Calculated properties

HSE06 run on Sc6Al2CN (No. 225) finished: DOS near EF (about ±0.2 eV) = 0.260 states/eV per atom
MS-PBEl run on MgLaPt (No. 129) finished: DOS near EF (about ±0.2 eV) = 0.660 states/eV per atom
r2SCAN run on Be2Zn3CdSe2Te4 (No. 5), +2% uniaxial deformation along [100] finished: cell volume per atom = 26 Å³ per atom
PBEsol run on Ba3Cr2S6 (No. 139) finished: cell volume per atom = 24 Å³ per atom
HSE06 run on Ni6GeSi2 (No. 174), lattice parameters set to Pd6GeSi2 values finished: DOS near EF (about ±0.2 eV) = 0.259 states/eV per atom
r2SCAN run on Rb2MnPbS4 (No. 121) (remark: not the ground state) finished: heat of formation = -1.0 eV/atom
HSE06 run on L12 TiPt3 (Pm-3m), on the lattice of HfPt3 finished: DOS near EF (about ±0.2 eV) = 0.207 states/eV per atom, average band velocity magnitude at EF = 3.691 10⁵ m/s
DD-RSH-CAM run on NaLi2AcP2 (P-3m1) finished: calculated Eg^dir = 1.926 eV
r2SCAN run on Y2ScCuAg2O6 (No. 5) finished: one-third of the trace of the high-frequency dielectric tensor = 4.870, orientationally averaged refractive index in the long-wavelength limit = 2.207
PBEsol run on V3Al (No. 123), (100) in-plane biaxial strain of -2.4% finished: DOS near EF (about ±0.2 eV) = 0.779 states/eV per atom, average band velocity magnitude at EF = 2.651 10⁵ m/s, elastic strain energy = 13.48 meV atom⁻¹, average in-plane stress (tensile positive) = -6.582 GPa
r2SCAN run on Ti5VNiPd (No. 25) (remark: without LO-TO splitting) finished: ω_max(Γ) = 319 cm^-1
SevenNet-l3i5 (machine-learned potential) run on AlScN2 (No. 12), (100)-plane biaxial strain: +3%, cell clamped out of plane finished: elastic strain energy = 27.28 meV atom⁻¹, average in-plane stress (tensile positive) = 13.10 GPa
HSE06 run on BeZnSeTe (No. 160) finished: calculated energy band gap = 2.4 eV
PET-OMat-S (machine-learned potential) run on LaPdCuZn (No. 160), (11-20) in-plane biaxial strain of -2.4% finished: cell volume per atom = 20 Å³ per atom
PET-OMat-S (machine-learned potential) run on Al5P4As (No. 82) (remark: without LO-TO splitting) finished: ω_max(Γ) = 423 cm^-1
PET-OMAD-S (machine-learned potential) run on CaLiSb (I4/mmm) finished: heat of formation = -0.8 eV/atom
vdW-DF2 run on Se (C2/m), at 4 GPa finished: cell volume per atom = 26 Å³ per atom [lab value: Se (P21/c) at ambient pressure: volume 30.13 Å³/atom (diffraction)]
LDA (VWN) run on CoPt2Pd2 (No. 107) finished: DOS near EF (about ±0.2 eV) = 1.342 states/eV per atom, spin polarization near EF = -18.48 %, largest single-site spin moment (m_max) = 1.958 μB
PBEsol run on CaBiS2Br (No. 12), (010)-plane biaxial strain: +3%, cell clamped out of plane (remark: without LO-TO splitting) finished: ω_max(Γ) = 290 cm^-1
rev-vdW-DF2 run on Na3BiS4 (No. 121) finished: heat of formation = -0.7 eV/atom
PBEsol run on KYIn2I5Cl (No. 1) finished: mh* (harmonic average over directions) = 1.011 m0, shear modulus (VRH average) = 2.73 GPa, modulus of elasticity (Hill average) = 7.60 GPa, max. Γ phonon freq. (computed cell) = 242.8 cm^-1, energy relative to the composition-weighted average of KYIn2Cl6 and KYIn2I6 in their R3 forms = 1.032 meV atom⁻¹, VRH Poisson's ratio = 0.394
MACE-MPA-0+D3(BJ) (machine-learned potential) run on PdO2 (palladium dioxide) (No. 166) finished: c44 = 17.43 GPa, VRH Poisson's ratio = 0.269
PET-OMat-S (machine-learned potential) run on La3YGePTe2 (No. 6) finished: shear modulus (VRH average) = 33.30 GPa, modulus of elasticity (Hill average) = 84.00 GPa, max. Γ phonon freq. (computed cell) = 243.1 cm^-1, energy relative to the composition-weighted average of La4GePTe2 and Y4GePTe2 in their P2/m forms = 15.42 meV atom⁻¹, VRH Poisson's ratio = 0.261, speed of sound (longitudinal, polycrystalline) = 4.183 km s⁻¹
AM05 run on HfZrMn2Fe2P4 (No. 21) finished: cell volume per atom = 13 Å³ per atom